vdW-DF-C09 run on Pd in #225, (110) slab, 21.9 Å thick film finished: work function Φ = 4.87 eV; vs measured: work function = 5.07 eV (single crystal, (110) face, recommended from several methods)
PBEsol run on TaW in C2/m, (100) surface, 16.0 Å film finished: work function Φ = 4.14 eV
AM05 run on GaSe in #194, (11-20) slab, 3.8 Å thick film finished: work function Φ = 4.25 eV; vs measured: GaSe (P-6m2): work function = 5.2 eV (ultraviolet photoemission in ultrahigh vacuum)
RPBE run on Ga in Cmce, (001) surface, 13.4 Å film finished: work function Φ = 3.93 eV; vs measured: Ga (Cmce): work function = 4.35 eV (polycrystal, 273 K, photoemission)